Computed values

Within PW91, B2 CoHf (#221) (remark: doubtful) is found to have a net magnetization of 0.38 μB/atom. Within LDA, orthorhombic RuFe2Mn3As3 (#38) is found to have a net magnetization of 1.38 μB/atom. Within PBE, cubic CuNi(110) (#221) (6.0 Å thick) is found to have a net magnetization of 0.18 μB/atom. Within PBE, orthorhombic IrAgCo (#44) is found to have a net magnetization of 0.71 μB/atom. VNbC2 (P-6m2) was studied in RPBE, where its net magnetization equals 0.15 μB/atom. L21 AlMn2V(110) (6.1 Å thick) was studied in r2SCAN (remark: doubtful), where its net magnetization equals 1.23 μB/atom. Experimentally, Fe0.5Pd0.5 (alloy, Fm-3m) has a saturation moment per atom of 1.604 μB. Within r2SCAN, rhombohedral PdFe (#166) is found to have a net magnetization of 1.66 μB/atom. Within PBEsol, tetragonal FeNi2Co (#123) is found to have a net magnetization of 1.41 μB/atom. Within PBE, B2 TiCo (Pm-3m) is found to have a net magnetization of 0.44 μB/atom. tetragonal TiNbO4(100) (#119) (5.9 Å thick) was studied in PBE, where its net magnetization equals 0.04 μB/atom. hcp Ni(0001) (#194) (10.0 Å thick) was studied in PBE, where its net magnetization equals 0.64 μB/atom. Within PW91, orthorhombic NiPt2Co (#47) is found to have a net magnetization of 0.83 μB/atom.